Calculated properties

Q: What does DFT-PBE give for tetragonal ZrVN2 (space group P4/mmm, no. 123) (+2.25% uniaxial strain along [110], other dimensions held)?
A: The average DOS within approximately ±0.2 eV of the Fermi level is 0.735 states/eV per atom, the mean Fermi speed is 3.823 10⁵ m/s, the spin polarisation in the vicinity of the Fermi level is 44.83 % and the largest on-site spin moment is 1.112 μB.

Task: estimate the optB86b-vdW result for triclinic ordered KLi4Ta0.5Nb0.5O5 (space group P1, no. 1) (+0.8% biaxial strain in the (010) plane).
Answer: directional harmonic mean hole mass ⟨1/mh*⟩⁻¹ 2.215 m₀

Task: estimate the DFT-PBEsol result for AcH2 (space group Fm-3m).
Answer: average DOS within approximately ±0.2 eV of the Fermi level 0.300 states/eV per atom and mean Fermi speed 5.697 10⁵ m/s

Q: What does DFT-PBE give for In3GaO6 (space group R3) (-2.4% uniaxial strain along [0001])?
A: The cell volume per atom is 12.2 Å3/atom.

Task: estimate the SCAN result for tetragonal La3Si2 (space group P4/mbm, no. 127).
Answer: cell volume per atom 28.0 Å3/atom

Task: estimate the PET-OMat-S (machine-learned potential) result for wurtzite ZnS (space group P63mc, no. 186).
Answer: ΔEf -0.82 eV atom⁻¹
Measurements on ZnS (zincblende, F-43m) find a formation enthalpy of -206 kJ/mol, or -1.068 eV/atom (298.15 K).

Task: estimate the DFT-PBEsol result for trigonal In2Al4NSb5 (space group P3m1, no. 156) (at 1.5 GPa).
Answer: dilatation ΔV/V -2.718 %

Q: What does MACE-MPA-0 (machine-learned potential) give for orthorhombic ordered PbZr0.5Ti0.5O3 (space group Pmm2, no. 25)?
A: The VRH shear modulus G is 24.03 GPa, the isotropic Young's modulus in the Voigt–Reuss–Hill (VRH) scheme is 64.03 GPa, the isotropic Poisson ratio (VRH) is 0.332, the longitudinal wave speed cL in a polycrystal is 3.614 km/s, the shear sound speed (polycrystalline) is 1.811 km/s and the Debye temperature derived from elastic moduli is 246.8 K.
Experimentally, PbZr0.5Ti0.5O3 (alloy) has a shear modulus of 30 GPa (ceramic, sample possibly porous).

Q: What does DFT (LDA) give for trigonal Te (-4.5% uniaxial strain along [1-100], other dimensions held) (remark: without LO-TO splitting)?
A: The highest phonon wavenumber at q = 0 (without LO–TO splitting) is 128 1/cm.
When unstrained Te (P3121) is measured, the highest zone-centre phonon is 141.2 cm⁻¹ (powder, Raman).

Q: What does DFT-PBE give for hexagonal Sb (space group P63/mmc, no. 194) (remark: doubtful: it includes the strain energy of another functional's geometry)?
A: The ΔE (vs. R-3m phase) is 153.3 meV per atom.

Q: What does DFT-PBE give for ZrGa2 (space group Fddd)?
A: The mass density is 6.806 g/cm^3, the mean nearest-neighbor separation is 2.654 angstrom, the unit-cell edge length a is 5.649 angstrom, the b-axis lattice constant is 8.200 angstrom, the cell parameter along the c axis is 9.721 angstrom and the average distance from the Ga site to its 10 nearest neighbors is 2.956 angstrom.

Q: What does SCAN give for orthorhombic GeS2 (space group Ibam, no. 72) (-1.2% biaxial strain in the (001) plane)?
A: The average electron effective mass is 0.61 m₀.

Q: What does DFT-PBE give for Pb2ZrSnO6 (space group I4mm)?
A: The unit-cell edge length a is 5.888 angstrom, the cell parameter along the c axis is 8.403 angstrom, the mass density is 8.211 g/cm^3, the mean nearest-neighbor separation is 2.163 angstrom, the shortest Pb–X distance (X in the first shell) is 2.607 angstrom and the longest Pb–neighbour distance in the first coordination sphere is 2.607 angstrom.

Task: estimate the DFT (LDA) result for MnP-type NiSi.
Answer: average DOS within approximately ±0.2 eV of the Fermi level 0.242 states/eV per atom

Task: estimate the DFT-r2SCAN result for trigonal TiSiC2 (space group P3m1, no. 156) (on the lattice of HfSiC2).
Answer: calculated min. direct gap 1.640 eV

Task: estimate the r²SCAN+D3(BJ) result for orthorhombic Ga3PAs2 (space group Imm2, no. 44).
Answer: calculated Eg 1.67 eV

Q: What does DFT-PBEsol give for TlPO3 (space group P-421c) (+0.5% uniaxial strain along [001])?
A: The unit-cell edge length a is 7.569 angstrom, the cell parameter along the c axis is 11.13 angstrom, the mass density is 5.904 g/cm^3, the mean nearest-neighbor separation is 1.773 angstrom, the shortest P–X distance (X in the first shell) is 1.497 angstrom and the longest P–neighbour distance in the first coordination sphere is 1.625 angstrom.
As measured, unstrained TlPO3 (P-421c) has a = 7.635, c = 11.087 Å.

Task: estimate the DFT (LDA) result for a two-dimensional crystal of TaSnTe4 (remark: doubtful).
Answer: average DOS within approximately ±0.2 eV of the Fermi level 0.302 states/eV per atom

Q: What does DFT-PBEsol give for cubic SrHfO3?
A: The ΔEf is -3.45 eV atom⁻¹.
Experimentally, SrHfO3 (monoclinic) has a formation enthalpy of -1827 kJ/mol.

Task: estimate the HSE06@PBE result for cubic LiBiHf2O6 (space group Fm-3m, no. 225).
Answer: calculated min. direct gap 2.457 eV

Task: estimate the DFT-PBE result for orthorhombic SrZrO3 (space group Imma, no. 74) (-1.6% biaxial strain in the (001) plane).
Answer: cell volume per atom 13.8 Å3/atom
Measurements on unstrained SrZrO3 (Pnma) find a volume of 13.79 Å³/atom (diffraction).

Q: What does DFT (LDA) give for HfZrO4 (space group P-4m2) (+0.8% biaxial strain in the (001) plane) (remark: doubtful)?
A: The directional harmonic mean hole mass ⟨1/mh*⟩⁻¹ is 1.478 m₀.

Task: estimate the PBE+U result for monoclinic NaNiO2.
Answer: magnetic moment per atom 0.25 μ_B/atom

Q: What does DFT-PBE give for trigonal ordered Ge0.125Si0.875C (space group P3m1, no. 156)?
A: The mass density is 3.518 g/cm^3, the mean nearest-neighbor separation is 1.905 angstrom, the unit-cell edge length a is 3.121 angstrom, the cell parameter along the c axis is 20.44 angstrom and the average distance from the Ge site to its 4 nearest neighbors is 1.960 angstrom.

Q: What does MACE-MPA-0 (machine-learned potential) give for Hf3ZrO8 (space group Amm2) (-2% uniaxial strain along [001])?
A: The strain energy Es is 3.987 meV per atom and the stress along the uniaxial loading direction (positive for tension) is -5.804 GPa.

Task: estimate the DFT-PBEsol result for tetragonal Ba2ZrSnO6 (space group P4/mmm, no. 123) (on the lattice of Ba2TiSnO6).
Answer: calculated min. direct gap 3.771 eV
Experiment gives unstrained BaZr0.5Sn0.5O3 (alloy, Pm-3m) a band gap of 4.2 eV (UV-vis diffuse reflectance at room temperature).

Task: estimate the PBE+U result for cubic EuIrAs (space group P213, no. 198).
Answer: cell volume per atom 23.4 Å3/atom

Task: estimate the DFT-PBEsol result for Ni2SiO4 spinel (no spin) (remark: doubtful: it includes the strain energy of another functional's geometry).
Answer: E − E(FM start) 705.5 meV per Ni atom

Q: What does PET-MAD-S 1.6 (machine-learned potential) give for monoclinic ordered CuIn0.5Ga0.5O2 (space group P2/m, no. 10) (-3% uniaxial strain along [100])?
A: The minimum optical phonon frequency ω_min at the Γ point (imaginary modes negative) is 46.16 1/cm.

Q: What does DFT (LDA) give for NaMnVF6 (space group P42nm) (+1% biaxial strain in the (001) plane, other dimensions held)?
A: The magnetic moment per atom is 0.78 μ_B/atom.

Q: What does DFT (LDA) give for monoclinic AlGaHfMoO8 (space group Cm, no. 8)?
A: The calculated min. direct gap is 1.867 eV.

Task: estimate the DFT-PBEsol result for tetragonal BaMgCd2O4 (space group P4/mmm, no. 123).
Answer: average DOS within approximately ±0.2 eV of the Fermi level 0.106 states/eV per atom